Calculated properties

We ran HISS on BaCa2Sn (space group No. 63) (under biaxial strain of +0.8% in the (001) plane) and found that its V/N is 41 Å^3/atom.
We ran r2SCAN meta-GGA on Ru3PtAl4 (space group No. 166) and found that its V/N is 13 Å^3/atom.
We ran r2SCAN meta-GGA on L1₁-ordered PtCu and found that its V/N is 14 Å^3/atom.
We ran DFT-LDA on SbBS (space group No. 166) and found that its V/N is 17 Å^3/atom.
When WCo2Cu (space group No. 139) (under 5 GPa pressure) is calculated with PET-OMat-S (machine-learned potential), the V/N is 12 Å^3/atom.
We ran r2SCAN meta-GGA on germanium(II) selenide (space group No. 194) (under biaxial strain of +2.4% in the (10-10) plane) and found that its V/N is 23 Å^3/atom. As measured, unstrained GeSe (Pnma) has a volume of 22.57 Å³/atom (diffraction).
We ran HSE06 hybrid DFT on Li2HgGeS2Se2 (space group No. 42) (under biaxial strain of +1% in the (001) plane) and found that its V/N is 23 Å^3/atom.
When NiCu10Al3 (space group P3m1) (at 12 GPa) is calculated with EAM (force field), the V/N is 11 Å^3/atom.
We ran PET-OMAD-S (machine-learned potential) on In3SiSn4 (space group Cmmm) (remark: doubtful) and found that its V/N is 25 Å^3/atom.
We ran DFT (PBEsol) on Ta3V4 (space group No. 139) and found that its V/N is 15 Å^3/atom.
We ran r2SCAN meta-GGA on Al2Ti2O7 (space group No. 15) (under uniaxial strain of +0.75% in the [001] direction) and found that its V/N is 12 Å^3/atom.
When W (space group Im-3m) is calculated with DFT-LDA, the V/N is 15 Å^3/atom. When it is measured, the volume is 15.85 Å³/atom (diffraction).
We ran PET-OMat-S (machine-learned potential) on NaInS2 (space group No. 122) and found that its V/N is 28 Å^3/atom. When NaInS2 (R-3m) is measured, the volume is 20.76 Å³/atom (diffraction).
When WMo2Pt2 (space group I4mm) is calculated with r2SCAN meta-GGA, the V/N is 16 Å^3/atom.
When Np (space group P4/nmm) is calculated with SevenNet-l3i5 (machine-learned potential), the V/N is 18 Å^3/atom. In experiments on Np (Pnma), the volume is 19.22 Å³/atom (diffraction).
We ran rev-vdW-DF2 on Ge2Sb2Se5 (space group No. 164) (under uniaxial strain of -1% in the [1-100] direction) and found that its V/N is 25 Å^3/atom.